{"formula": "WO2 (tungsten dioxide)", "sg": "Pbcn", "xc": "r²SCAN+U", "volume [Å³/atom]": 12, "lab value": "WO2 (P21/c): volume = 11.09 Å³/atom (diffraction)"}
{"formula": "V12Cu3Ga4AlN4", "sg": "R3", "xc": "PBEsol", "volume [Å³/atom]": 11}
{"formula": "CoHf2Se6", "sg": "P-3m1", "xc": "r²SCAN+rVV10", "volume [Å³/atom]": 23}
{"formula": "TaOsIr", "sg": "Imm2", "xc": "r2SCAN", "volume [Å³/atom]": 15}
{"formula": "BaPt2O5", "sg": "C2/c", "xc": "r2SCAN", "volume [Å³/atom]": 15}
{"formula": "K3Na(SeS)(CO3)", "sg": "P31m", "xc": "r2SCAN", "volume [Å³/atom]": 22}
{"formula": "Y2MgTe4", "sg": "Imma", "case": "spin-restricted", "xc": "r²SCAN+rVV10", "volume [Å³/atom]": 32}
{"formula": "CuCoInO4", "sg": "P21/c", "xc": "r²SCAN+U", "volume [Å³/atom]": 11}
{"formula": "V2AlAs3", "sg": "Amm2", "xc": "r²SCAN+rVV10", "volume [Å³/atom]": 18}
{"formula": "CuSc3O5", "sg": "C2/m", "xc": "r2SCAN", "volume [Å³/atom]": 13}
{"formula": "Zr3Ta2N4", "sg": "P63/mmc", "xc": "PBEsol", "volume [Å³/atom]": 12}
{"formula": "Li(CF4)3(PF6)", "sg": "P-1", "xc": "r²SCAN+rVV10", "volume [Å³/atom]": 14}
{"formula": "CrN", "sg": "P-6m2", "case": "no spin", "xc": "r2SCAN", "volume [Å³/atom]": 8, "lab value": "CrN (Fm-3m): volume = 8.92 Å³/atom (diffraction)"}
{"formula": "Ca2Y2O5", "sg": "Pbam", "xc": "r2SCAN", "volume [Å³/atom]": 14}
{"formula": "VCrMn4Co6B6", "sg": "Pmm2", "xc": "r2SCAN", "volume [Å³/atom]": 9}
{"formula": "Pt2ZrSe4", "sg": "R-3m", "xc": "r²SCAN+rVV10", "volume [Å³/atom]": 22}
{"formula": "AuRhGe2S6", "sg": "Pc", "xc": "r²SCAN+rVV10", "volume [Å³/atom]": 21}
{"formula": "Zn3O2Te", "sg": "P1", "xc": "r²SCAN+rVV10", "volume [Å³/atom]": 17}
{"formula": "BiScSnO5", "sg": "P212121", "xc": "r²SCAN+rVV10", "volume [Å³/atom]": 13}
{"formula": "BaCr2Te4", "sg": "Pnma", "xc": "r²SCAN+rVV10", "volume [Å³/atom]": 28}
{"formula": "Ge3MoN3", "sg": "P-3m1", "xc": "r2SCAN", "volume [Å³/atom]": 13}
{"formula": "KCoO2", "sg": "I-42d", "xc": "r²SCAN+U", "volume [Å³/atom]": 15, "lab value": "KCoO2 (P4/nmm): volume = 14.36 Å³/atom (diffraction)"}
{"formula": "Cu2NbO4F", "sg": "P4/nmm", "xc": "r2SCAN", "volume [Å³/atom]": 12}
{"formula": "Sc3FeRu4", "sg": "P4/mmm", "xc": "r2SCAN", "volume [Å³/atom]": 15}